{"compound": "orthorhombic MgMnVO4", "space_group": "Cmcm, no. 63", "method": "PBE+U", "mean atomic volume [A^3/atom]": 12.1}
{"compound": "trigonal PbSi5C3Ge3", "space_group": "P3m1, no. 156", "system": "under uniaxial strain of +2.25% in the [1-100] direction", "method": "DFT (PBEsol)", "strain averaged over the two transverse directions [%]": -0.490}
{"compound": "monoclinic MgCdZnO3", "space_group": "P2_1, no. 4", "system": "(001)-plane biaxial strain: -3%", "method": "DFT (r2SCAN)", "maximum distance from Mg to its first-shell neighbors [Å]": 1.974, "lattice strain perpendicular to the (001) planes [%]": 4.255}
{"compound": "monoclinic TaSbO5", "space_group": "Pm, no. 6", "method": "PBEsol+U", "theoretical Eg^dir [eV]": 1.709}
{"compound": "monoclinic Pt2Pd2GeSi3", "space_group": "Pm, no. 6", "system": "(001)-plane biaxial strain: +2%", "method": "DFT (PBE)", "theoretical energy gap [eV]": 0.00}
{"compound": "Mg2PBr", "space_group": "R3m", "method": "HSE06@PBE", "theoretical Eg^dir [eV]": 1.182}
{"compound": "GeTiO4", "space_group": "P312", "system": "-1% biaxial strain in the (0001) plane", "method": "DFT (PBEsol)", "mean atomic volume [A^3/atom]": 21.0}
{"compound": "tetragonal Sr2TiHfO6", "space_group": "P4/mmm, no. 123", "method": "DFT (PBEsol)", "enthalpy of formation [eV atom⁻¹]": -3.36}
{"compound": "PtAgCuTa", "space_group": "Pmmm", "method": "EAM (force field)", "mean atomic volume [A^3/atom]": 15.7}
{"compound": "MgSiO3", "space_group": "Cm", "system": "at 10 GPa", "method": "DFT (r2SCAN)", "effective mass of electrons [m0]": 0.41}
{"compound": "orthorhombic Ru2CoCu", "space_group": "Pmmm, no. 47", "system": "(001)-plane biaxial strain: +3%", "method": "DFT (PBEsol)", "remark": "doubtful", "average DOS within approximately ±0.2 eV of the Fermi level [states/eV per atom]": 1.368, "mean Fermi velocity ⟨vF⟩ [10⁵ m/s]": 2.913, "energy relative to the unstrained structure [meV per atom]": 23.53, "mean in-plane normal stress in the tension-positive convention [GPa]": 9.857}
{"compound": "rhombohedral CdZn6Se3Te4", "space_group": "R3m, no. 160", "system": "(0001)-plane biaxial strain: +2%", "method": "DFT (r2SCAN)", "theoretical Eg^dir [eV]": 0.642}
{"compound": "beta′-AuZn", "method": "SCAN", "average DOS within approximately ±0.4 eV of the Fermi level [states/eV per atom]": 0.230}
{"compound": "cubic BaLaRu2O6", "space_group": "Fm-3m, no. 225", "method": "SevenNet-l3i5 (machine-learned potential)", "longitudinal sound velocity vl (polycrystalline) [km/s]": 5.804, "aggregate shear-wave velocity VS [km/s]": 2.775, "θD^el [K]": 394.2}
{"compound": "monoclinic LaCrIr", "space_group": "P2_1, no. 4", "method": "DFT (PBE)", "mean atomic volume [A^3/atom]": 23.0}
{"compound": "hexagonal BN", "space_group": "P-6m2, no. 187", "method": "GW (G0W0@PBE)", "theoretical energy gap [eV]": 5.80, "measured": "optical gap = 6.04 eV (deep-UV cryogenic micro-photoluminescence of the exciton)"}
{"compound": "hexagonal SnC", "space_group": "P6_3mc, no. 186", "system": "8 GPa", "method": "PBE+D3(BJ)", "theoretical energy gap [eV]": 1.36}
{"compound": "rhombohedral InGaZnO4", "space_group": "R3m, no. 160", "system": "(0001)-plane biaxial strain: +0.8%", "method": "DFT (PBE)", "unit cell dimension a [Å]": 3.383, "c-axis length [Å]": 25.91, "mass density [g/cm3]": 6.089, "avg. NN distance rNN [Å]": 2.012, "min. In–1NN distance [Å]": 2.222, "maximum distance from In to its first-shell neighbors [Å]": 2.228, "measured": "InGaZnO4 (amorphous): density = 5.9 g/cm³ (film, X-ray reflectivity)"}
{"compound": "rhombohedral MgGeN2", "space_group": "R3m, no. 160", "system": "(0001) plane strained biaxially by +1.5%, remaining dimensions unchanged", "method": "PET-OMat-S (machine-learned potential)", "energy relative to the unstrained structure [meV per atom]": 5.260, "mean in-plane normal stress in the tension-positive convention [GPa]": 4.470}
{"compound": "ζ-FeZn13", "system": "(001)-plane biaxial strain: +0.5%", "method": "DFT (r2SCAN)", "unit cell dimension a [Å]": 10.67, "b-axis length [Å]": 7.491, "c-axis length [Å]": 5.002, "mass density [g/cm3]": 7.667, "avg. NN distance rNN [Å]": 2.536, "min. Fe–1NN distance [Å]": 2.501, "measured": "FeZn13 (C2/m): a = 10.862, b = 7.608, c = 5.061 Å (X-ray diffraction, on the paper's own axes); unstrained FeZn13 (monoclinic, C2/m): density = 7.18 g/cm³"}
{"compound": "Sn3S5Se", "space_group": "P3m1", "method": "r²SCAN+rVV10", "theoretical Eg^dir [eV]": 1.627}
{"compound": "cubic Pd", "space_group": "Fm-3m, no. 225", "method": "AM05", "mean atomic volume [A^3/atom]": 14.4, "measured": "volume = 14.71 Å³/atom (diffraction)"}
{"compound": "rhombohedral YScIn2N4", "space_group": "R-3m, no. 166", "system": "under uniaxial strain of -3% in the [11-20] direction", "method": "DFT (r2SCAN)", "energy relative to the unstrained structure [meV per atom]": 11.25, "uniaxial stress σ (positive in tension) [GPa]": -9.680}
{"compound": "cubic NdS", "space_group": "Fm-3m, no. 225", "method": "DFT (PBE)", "net spin moment [μ_B/atom]": 1.83}
{"compound": "orthorhombic NbCoAl", "space_group": "Amm2, no. 38", "system": "under uniaxial strain of +1% in the [010] direction", "method": "DFT (PBEsol)", "mean atomic volume [A^3/atom]": 13.7}
{"compound": "hexagonal SiC", "space_group": "P-6m2, no. 187", "method": "PET-OMAD-S (machine-learned potential)", "VRH shear modulus G [GPa]": 135.6, "Young's modulus E in the Hill approximation [GPa]": 329.1, "single-crystal elastic constant C11 [GPa]": 435.0, "single-crystal elastic constant C12 [GPa]": 103.3, "single-crystal elastic constant C13 [GPa]": 27.94, "single-crystal elastic constant C33 [GPa]": 533.1, "measured": "SiC (alpha, P63mc): Young's modulus = 483 GPa (single crystal, whisker, along its axis); SiC (phase not stated): shear modulus = 192 GPa (ceramic, armour-grade tile, density 3.154 g/cm3, ultrasonic)"}
{"compound": "monoclinic In2PAs", "space_group": "Pm, no. 6", "method": "TPSS", "remark": "doubtful: it includes the strain energy of another functional's geometry", "energy measured from that of the Pm ordering with an unlike-pair fraction of 44% [meV per atom]": -0.381}
{"compound": "rocksalt CdS", "method": "HSE06+D3(BJ)", "remark": "doubtful: it includes the strain energy of another functional's geometry", "relative energy vs. the sphalerite-type polymorph [meV per atom]": 48.04}
{"compound": "MoTeSe", "system": "two-dimensional structure", "method": "DFT (PBEsol)", "remark": "doubtful", "valence band maximum below the vacuum level [eV]": 4.88}
{"compound": "monoclinic AgCu2Ge", "space_group": "Pm, no. 6", "system": "under uniaxial strain of -1.5% in the [010] direction", "method": "RPBE", "average DOS within approximately ±0.2 eV of the Fermi level [states/eV per atom]": 0.265}
{"compound": "trigonal ScGaSb2", "space_group": "P3m1, no. 156", "system": "using the AlGaSb2 cell parameters", "method": "DFT (PBEsol)", "avg. NN distance rNN [Å]": 2.613, "average distance from the Sc site to its 4 nearest neighbors [Å]": 2.716}
{"compound": "tetragonal PdPt", "space_group": "P4/mmm, no. 123", "system": "using the NiPt cell parameters", "method": "DFT (r2SCAN)", "average DOS within approximately ±0.2 eV of the Fermi level [states/eV per atom]": 1.252, "mean Fermi velocity ⟨vF⟩ [10⁵ m/s]": 4.503}